Calculated properties

According to DFT-PBEsol, Ba₂SrZr₂SnO₉ (P-3m1, No. 164) has a V/N of 14.2 Å^3/atom.

According to DFT-PBEsol, Mn₂IrCo₂PdGa₂ (Fmm2, No. 42) has a net spin moment of 1.14 μB/atom.

At the hybrid DFT (HSE06) level, Ru2PtNiN (P4/mmm) (at 10 GPa) shows an elastic stiffness constant C33 of 466.5 GPa, an elastic stiffness constant C44 of 107.0 GPa, a ν_VRH of 0.338, a longitudinal sound speed in the polycrystalline material of 6.140 km/s, a polycrystalline shear wave velocity of 3.036 km/s and an elastic-constant Debye temperature T_D of 448.6 K.

At the Stillinger-Weber (force field) level, Cd5SSeTe3 (R3m) (R3m order with 29% unlike pairs) shows a V/N of 30.7 Å^3/atom.

At the DD-r2SCANH level, chalcopyrite CdGeP2 (I-42d) shows an E_onset (α = 10 μm⁻¹) of 2.474 eV, a R(589 nm) of 33.94 %, a real refractive index (589 nm) of 3.784, an extinction coefficient k at 589 nm of 0.166, a real refractive index (193 nm) of 1.852 and an extinction coefficient k at 193 nm of 2.593. In experiments on it, the refractive index is 3.15 (chalcopyrite, at 10600 nm).

At the hybrid DFT (HSE06) level, VSn₂PtS₈ (P2/m, No. 10) (uniaxially strained by -3.6% along [100], zero transverse strain) (remark: doubtful: the cells may be in different spin or electronic states, so their differences needn't come from the stated change) shows a largest atomic spin magnetic moment of 1.106 Bohr magnetons.

According to hybrid DFT (HSE06), HfTa₄Fe (C2/m, No. 12) has a net spin moment of 0.18 μB/atom.

According to DFT (r2SCAN), orthorhombic-I HfO2 (Pbca) has a V/N of 10.9 Å^3/atom. Experimentally, HfO2 (Pbca) has a volume of 11.04 Å³/atom (diffraction).

At the SevenNet-0 (machine-learned potential) level, TaNi₇ (Fm-3m, No. 225) shows a V/N of 11.7 Å^3/atom.

According to EAM (force field), FePd3Au (Cmcm) (remark: without LO-TO splitting) has a maximum zone-center phonon frequency (no LO-TO splitting) of 208 cm⁻¹.

At the optB88-vdW level, C₂₈H₂₄N₂O₄S₄ (P-1, No. 2) shows a CBM effective mass of 2.26 mₑ.

According to DFT (r2SCAN), CdIn₈ (I4/mmm, No. 139) (at p = 2 GPa) has an a-axis lattice constant of 9.951 Å, a unit-cell edge length c of 4.500 Å, a mass density of 7.684 g cm⁻³, an average nearest-neighbor distance of 3.233 Å and an average Cd-site bond length (12 nearest neighbors) of 3.251 Å.